First-principles data

Pb4S3Se in Pmmm
functional: optB86b-vdW
calculated E_gap: 0.41 eV

titanium molybdenum carbide (TiMo3C4) in C2/m, monoclinic, +1% (001) biaxial strain
functional: PBEsol
V/N: 10.2 Å³ per atom

H4MnO2Cl2 in C2/m, monoclinic
functional: HSEsol
calculated E_gap: 4.89 eV

intermetallic Fe3CoPtNi in P3m1, trigonal
functional: r²SCAN
magnetization M: 1.83 μB/atom

MgPbO2 in Amm2, -1% biaxial strain in the (010) plane
functional: PBEsol
calculated E_gap: 0.60 eV

fluorite-type lanthanum dihydride in Fm-3m, cubic
functional: PET-OMat-S (machine-learned potential)
bulk elastic modulus: 62 GPa
measured: bulk modulus = 66.7 GPa (at room temperature, by high-pressure x-ray diffraction)

magnesium vanadium nitride (Mg4VN4) in P-43m, cubic
functional: PBEsol
remark: without LO-TO splitting
highest-frequency Γ mode without LO–TO splitting: 607 1/cm

orthorhombic PtSi in Pnma, +2% biaxial strain in the (001) plane, other dimensions held
functional: PBE
calculated E_gap: 0.00 eV
measured: unstrained PtSi (B31, Pnma): band gap = 0 eV (a metal, no gap)

intermetallic CoCu3AgCd3 in P4mm, tetragonal
functional: WC
remark: not the ground state
magnetization M: 0.17 μB/atom

γ-gallium monoselenide, +2% (0001) biaxial strain
functional: r²SCAN+D3(BJ)
lattice constant a: 3.829 Å
volumetric mass density: 4.920 g/cc
mean NN distance: 2.456 Å
minimum first-shell distance around Ga: 2.433 Å
distance from Ga to its farthest first-shell neighbor: 2.479 Å
measured: unstrained GaSe (3-layer polytype, R3m): a = 3.75, c = 24 Å; unstrained GaSe (phase not stated): density = 5.03 g/cm³ (298 K)

ordered Sc0.75In0.25N in C2/c, monoclinic
functional: PBEsol
relative energy E_rel (reference: Pmmm ordering): -5.830 meV/atom

GeSn2N4 in Pm, monoclinic
functional: PBEsol
m_e*: 0.14 m_e